Calculated properties

Formula  Symmetry  System  Theory  Remark  Cell volume per atom [Å3/atom]  experiment
Au$_3$Cd  No. 225  -  DFT (PBEsol)  -  17.8  Au3Cd (P4/mmm): volume 17.46 Å³/atom (diffraction)
WPtSe$_4$  No. 10  -  DFT-LDA  -  20.3  -
Hf$_3$TiN$_4$  No. 11  +2.4% biaxial strain in the (100) plane  r2SCAN meta-GGA  -  11.4  -
TaV$_2$CN$_2$  No. 38  -2.4% biaxial strain in the (001) plane  PET-OMAD-S (machine-learned potential)  -  9.0  -
Ti$_5$C$_3$Si$_2$  No. 12  at 3 GPa  PET-OMAD-S (machine-learned potential)  -  11.9  -
SiIn  No. 186  -  PET-MAD-S 1.6 (machine-learned potential)  -  26.8  -
ZnHgSe2  P4/mmm  at 1.5 GPa  DFT-LDA  -  19.8  -
Sc$_5$InN$_6$  No. 65  -  MACE-MPA-0 (machine-learned potential)  -  11.7  -
α-cristobalite SiO2  P41212  -  BKS (force field)  -  13.2  volume 14.27 Å³/atom (diffraction)
CsKBrI  No. 99  -2% biaxial strain in the (100) plane  PET-OMAD-S (machine-learned potential)  -  45.1  -
CdHfO$_3$  No. 62  -  AM05  -  12.3  -
schafarzikite-type NiSb$_2$O$_4$  -  -  DFT (PBE)  not the ground state  15.5  volume 14.79 Å³/atom (diffraction)
Mg$_4$ZnO$_5$  No. 87  -1% biaxial strain in the (001) plane  DFT (PBEsol)  -  9.3  -
MgCu2SiO4  P-3m1  at 4 GPa  DFT (PBE)  -  10.7  -
In3GaSe4  P3m1  -1.5% uniaxial strain along [1-100]  PBE+D3(BJ)  -  28.0  -
galena (PbS)  No. 225  started as Pmmn  DFT-LDA  -  25.0  volume 26.15 Å³/atom (diffraction)
K$_5$NaSe$_3$  No. 189  -  WC  -  35.3  -
TiMo$_3$N$_4$  No. 10  -0.8% biaxial strain in the (100) plane  r2SCAN meta-GGA  -  9.8  -
RuPd  No. 123  -  DFT (PBE)  -  14.5  -
GeTiO$_4$  No. 65  -  DFT (PBE)  -  10.3  -
ScGe$_2$SbTe$_5$  No. 156  -1.2% biaxial strain in the (0001) plane  rev-vdW-DF2  -  28.7  -
γ-InSe  -  -  PET-OMAD-S+D3(BJ) (machine-learned potential)  -  27.3  -
ZrTaCN  P3m1  -1.5% biaxial strain in the (0001) plane  DFT (PBE)  -  11.4  -
LiCdPdSn  F-43m  -  DFT (PBEsol)  -  17.2  -